| Crystal | Symmetry | System | lab value | Functional | Remark | Result |
|---|---|---|---|---|---|---|
| CoMn2TaO6 | P1, triclinic | - | - | GGA-PBEsol | - | volume 10.6 A^3/atom |
| WP2 | Cmc21 | +4.5% shear strain between [001] and [100] | unstrained WP2 (Cmc21): band gap = 0 eV (a metal, no gap) | OFR2 | - | calculated band gap 0.00 eV |
| ScPt2Cd | Fm-3m, cubic | - | - | revTPSS | - | electronic density of states near the Fermi level (within about 0.2 eV) 0.469 states/eV per atom; average band velocity magnitude at E_F 7.554 10⁵ m/s |
| IrPt | I41/amd | - | - | MS-B86bl | - | electronic density of states near the Fermi level (within about 0.2 eV) 1.087 states/eV per atom; average band velocity magnitude at E_F 4.627 10⁵ m/s |
| MnFe3Pt | I4mm, tetragonal | - | - | GGA-PBEsol | doubtful | electronic density of states near the Fermi level (within about 0.2 eV) 1.117 states/eV per atom |
| AgBi2S3F | P21/m | - | - | GGA-PBEsol | - | lattice parameter a 7.284 Å; b-axis lattice constant 3.921 Å; c 10.66 Å; mass density 7.295 g/cm³; nearest-neighbor distance averaged over all atoms 2.610 Å; conventional-cell β 106.7 deg |
| Hf2Ir2Co2GaAl | P-4m2, tetragonal | -0.8% isotropic strain within the (001) plane | - | GGA-PBEsol | - | volume 14.4 A^3/atom |
| Cs2ScAgCl6 | Fm-3m, cubic | - | - | r²SCAN | - | hole effective mass m_h* harmonically averaged over directions 0.962 m_e |
| ScTiMn4 | P4/mmm | - | - | SOGGA | - | formation energy from the elements -0.06 eV atom⁻¹ |
| Ti3MoAl2 | P4/mmm | at 6 GPa | - | GGA-PBEsol | - | volume 15.1 A^3/atom |
| Al3W3Mo2 | Cmm2, orthorhombic | - | - | MACE-MPA-0 (machine-learned potential) | - | formation energy from the elements -0.02 eV atom⁻¹ |
| FeZn2 | I4/mmm, tetragonal | parallel spins | - | GGA-PBEsol | - | volume 12.7 A^3/atom |
| In3Ag2Co2Sb3 | P3m1 | -2.4% uniaxial strain along [1-100] | - | rVV10 | - | electronic density of states near the Fermi level (within about 0.2 eV) 0.547 states/eV per atom |
| CsLi3Ta4O12 | Im-3 | - | - | GGA-PBEsol | without LO-TO splitting | highest-frequency Γ mode without LO–TO splitting 847 1/cm |
| Sc2RuNi | Fm-3m, cubic | - | - | PET-OMat-S (machine-learned potential) | - | bulk modulus 123 GPa |
| Ba2PbS3 | P-3m1 | P-3m1 order with 17% unlike pairs | - | GGA-PBEsol | - | volume 29.7 A^3/atom |
| CsRuO3 | R-3m, rhombohedral | - | - | SevenNet-l3i5 (machine-learned potential) | - | lowest Γ-point phonon frequency excluding acoustic modes (imaginary reported as negative) -108.3 1/cm |
| CaMg2Au2 | I4/mmm, tetragonal | - | - | r²SCAN | - | formation energy from the elements -0.66 eV atom⁻¹ |
| Ru4Si3Ge3 | C222 | - | - | GGA-PBEsol | - | volume 14.4 A^3/atom |
| Co2Pd3Pt3 | Fmmm | - | - | r²SCAN | not the ground state | net magnetization 0.00 Bohr magnetons per atom |
| Pb2SiC | R3m, rhombohedral | under 1 GPa pressure | - | r²SCAN | - | electronic density of states near the Fermi level (within about 0.2 eV) 0.284 states/eV per atom |
| Fe2P-type Pt2Ge | P-62m, hexagonal | - | - | r²SCAN | - | electronic density of states near the Fermi level (within about 0.2 eV) 0.232 states/eV per atom; Hill-averaged shear modulus G_H 34.67 GPa; Young's modulus (Voigt–Reuss–Hill average) 98.08 GPa; single-crystal elastic constant C11 223.3 GPa; single-crystal elastic constant C12 187.1 GPa; single-crystal elastic constant C13 173.0 GPa |
| HgAlBr4 | P-1, triclinic | - | - | G0W0+BSE | - | electron–hole binding energy of the lowest direct excitonic state 0.783 eV; first bright exciton energy E_X 3.621 eV; 589 nm refractive index with excitonic contributions included 2.036 |
| Na3V2MnO6 | P-1 | - | - | PBE+U | - | net magnetization 0.00 Bohr magnetons per atom |
| CO2 | P42/mnm, tetragonal | relaxed from P41212 | - | M08-SO | - | calculated band gap 10.81 eV |
| Zr2Cr2CN3 | Imm2, orthorhombic | - | - | SevenNet-l3i5 (machine-learned potential) | - | lowest Γ-point phonon frequency excluding acoustic modes (imaginary reported as negative) 97.46 1/cm |
| In5AlP5Sb | Pmm2, orthorhombic | uniaxially strained by +1% along [100] | - | HSE06 | - | calculated E_g^dir 0.924 eV |
| Ta2Mo3 | I4/mmm, tetragonal | - | - | r²SCAN | - | calculated band gap 0.00 eV |
| Ba2Pd3P3 | Immm, orthorhombic | - | - | vdW-DF3-opt1 | - | electronic density of states near the Fermi level (within about 0.4 eV) 0.379 states/eV per atom |
| MoW6 | C2/m | at 12 GPa | - | WC | - | electronic density of states near the Fermi level (within about 0.2 eV) 0.485 states/eV per atom |
| Xe | Im-3m, cubic | - | Xe (solid, Fm-3m): band gap = 9.3 eV (55 K) | DSH | - | calculated band gap 10.27 eV |
| Sr4SeTe3 | Cmmm, orthorhombic | using the Ca4SeTe3 cell parameters | - | GGA-PBEsol | - | Hill-averaged shear modulus G_H 30.58 GPa; Young's modulus (Voigt–Reuss–Hill average) 79.80 GPa; ν_H 0.305; longitudinal wave velocity of the polycrystalline aggregate 4.383 km/s; polycrystalline transverse sound velocity 2.323 km/s |